Computed values

We ran GGA-PBEsol on RuRh2Pt (space group No. 99) and found that its volume is 14 Å³/atom.
We ran MACE-MPA-0 (machine-learned potential) on Au2HgO4 (space group No. 88) and found that its shear modulus (Hill average) is 30.51 GPa, its Young's modulus (Hill average) is 81.80 GPa, its elastic constant C11 is 137.0 GPa, its elastic constant C12 is 66.15 GPa, its elastic constant C13 is 56.92 GPa and its elastic constant C33 is 136.8 GPa.
We ran WC on the (11-20) surface of Mg2PbS3 (space group No. 164) (5.7 Å thin film) and found that its electron affinity is 4.3 eV.
When Zn substituting for Ga (next to 4 As) in InGa4P2As3 (space group I-4m2) (1 in 20) is calculated with r²SCAN, the lattice constant a is 3.999 Å, the lattice constant c is 28.47 Å, the mean distance from the doped site to its 4 nearest neighbours is 2.433 Å and the change in volume per atom is -0.145 %.
When the (100) surface of PuAl4 (space group Imma) (8.8 Å film) is calculated with LDA (remark: not the ground state; doubtful: it includes the strain energy of another functional's geometry), the surface energy is 1.4 J/m2.
We ran r²SCAN on Cs2CuMnI6 (space group I4/mmm) and found that its volume is 40 Å³/atom.
When KLi2AgI4 (space group No. 39) is calculated with HSE06, the energy of formation is -1.2 eV/atom.
When the (11-20) surface of In3AlP4 (space group R-3m) (3.8 Å film) is calculated with r²SCAN, the mean distance to the nearest neighbour is 2.440 Å, the distance between the film's outermost nuclei is 2.207 Å and the shortest distance between two atoms is 2.316 Å.
When FePd2Ni6 (space group No. 12) is calculated with r²SCAN, the computed band gap is 0.0 eV.
When the (100) surface of W2Mo8Cr (space group No. 12) (7.6 Å thin film) is calculated with GGA-PBEsol, the work function is 4.3 eV.
We ran r²SCAN+rVV10 on Pb substituting for Au in purple plague (AuAl2) (space group Fm-3m) (1 in 16) (remark: doubtful) and found that its substitution energy is 2.2 eV.
When a (100) film of Sr2NiO3Cl (about 8 Å thick, with V for the outermost Ni) is calculated with HSE06, the ionization energy is 4.9 eV.
We ran r²SCAN on ZrCd (space group No. 129) and found that its lattice constant a is 3.113 Å, its lattice constant c is 9.004 Å, its density is 7.748 g/cm³, its mean distance to the nearest neighbour is 3.089 Å and its shortest distance between two atoms is 3.064 Å. In the lab, ZrCd (P4/nmm) shows a = 3.124, c = 8.75 Å (B11).
We ran r²SCAN on the (100) surface of KInTe2 (space group I4/mcm) (17.1 Å film) and found that its electron affinity is 4.0 eV.
We ran AM05 on Pd4Au3 (space group No. 12) and found that its density of states within about 0.4 eV of the Fermi level is 1.153 states/eV per atom.
When MgBeSe2 (space group No. 8) is calculated with OFR2, the hole mass (harmonic mean over directions) is 0.508 m_e.
We ran r²SCAN on a zinc dopant on a nickel site (Zn(Ni)) in MgScNi4 (space group No. 216) (1 in every 16 substituted) and found that its substitution energy is 0.0 eV.
When the neutral gallium vacancy (V(Ga)) (site 3 of 3) in ordered Ga0.75Al0.25N (space group No. 160) (32-atom host supercell) is calculated with DD-PBE0, the computed widest gap near the Fermi level is 1.485 eV, the computed gap between filled and empty levels is 1.485 eV, the net spin moment of the cell is 3 μB and the largest spin moment on one atom is 0.670 μB. When Ga0.75Al0.25N (alloy, P63mc) is measured, the band gap is 3.95 eV (film, 106 nm, 300 K, spectroscopic ellipsometry).
When Sc3InGa4O12 (space group C2/m) is calculated with HSE06, the energy of mixing from InGaO3 and ScGaO3 in the P63/mmc structure is 7.035 meV/atom.
We ran DD-RSH-CAM on Sc3GaO6 (space group No. 36) and found that its computed widest gap near the Fermi level is 7.077 eV and its computed gap between filled and empty levels is 7.077 eV.
We ran HSE06 on Pb substituting for Ta (site 2 of 2) in 6R-TaS2 (space group R3m) (1 in 8) and found that its density of states within about 0.4 eV of the Fermi level is 0.313 states/eV per atom.
When N substituting for O (site 3 of 3) in BeV2O6 (space group C2) (2.78% N) is calculated with r²SCAN, the lattice constant a is 9.182 Å, the lattice constant b is 3.670 Å, the lattice constant c is 6.299 Å, the mean distance from the doped site to its 3 nearest neighbours is 1.973 Å and the change in volume per atom is 0.574 %.
We ran HSEsol on a cobalt dopant on an iron site (Co(Fe)) (8-fold site) in Fe5Ge3 (space group No. 193) (1 in every 20 substituted) (remark: doubtful: the cells may differ in a second way, such as a distortion that only some of them made, so their differences needn't come from the stated change) and found that its net spin moment of the cell is 49.96 μB.
We ran GGA-PBEsol on the (010) surface of Ga2AlBAs4 (space group No. 8) (3.8 Å thin film) and found that its surface energy is 0.6 J/m2.